orthorhombic SnGe6Se3S2Te2 [Imm2] | SOGGA11 (remark: doubtful: it relaxed to a cell whose proportions differ from the given one's by over 8%) | volume per atom: 22 Å³ per atom
monoclinic Y5Mo2O12 [C2/m] | DFT-r2SCAN | volume per atom: 13 Å³ per atom [observed: volume = 13.10 Å³/atom (diffraction)]
trigonal HfVSn2S8 [P3m1], +0.5% biaxial strain in the (0001) plane | r2SCAN+D3(BJ) | volume per atom: 22 Å³ per atom
monoclinic C18H16S2 [P2_1/c] | rVV10 | volume per atom: 10 Å³ per atom [observed: volume = 10.58 Å³/atom (300 K, diffraction)]
CoNi5Si3 [Amm2] | DFT-PBEsol | volume per atom: 11 Å³ per atom
tetragonal ZrPt2Si3 [I4/mmm] | optPBE-vdW | volume per atom: 17 Å³ per atom
cubic TiCo5 [F-43m] | DFT-r2SCAN (remark: doubtful) | volume per atom: 12 Å³ per atom
tetragonal ordered Sn0.25Ge0.75 [P-4m2] | GFN1-xTB (tight binding) | volume per atom: 26 Å³ per atom
orthorhombic Zr4TiMoN6 [Amm2] | DFT-r2SCAN | volume per atom: 11 Å³ per atom
tetragonal Pb2HfTiO6 [P4/mmm], P4/mmm order with 67% unlike pairs | DFT-r2SCAN | volume per atom: 13 Å³ per atom
chalcopyrite silver aluminum selenide [I-42d], -0.8% uniaxial strain along [110] | DFT-r2SCAN | volume per atom: 25 Å³ per atom [observed: unstrained AgAlSe2 (I-42d): volume = 23.83 Å³/atom (diffraction)]
Sn4ZnSe5 [I4] | DFT-r2SCAN | volume per atom: 27 Å³ per atom
orthorhombic Sr2TaNO3 [Immm], -1.5% biaxial strain in the (001) plane | PET-OMat-S (machine-learned potential) | volume per atom: 15 Å³ per atom
HfWAg [P4/nmm] | DFT-PBEsol | volume per atom: 17 Å³ per atom
trigonal FeCo9Pt2 [P3m1] | DFT-r2SCAN | volume per atom: 12 Å³ per atom
cubic UPt2In [Fm-3m] | MS0 (remark: not the ground state) | volume per atom: 19 Å³ per atom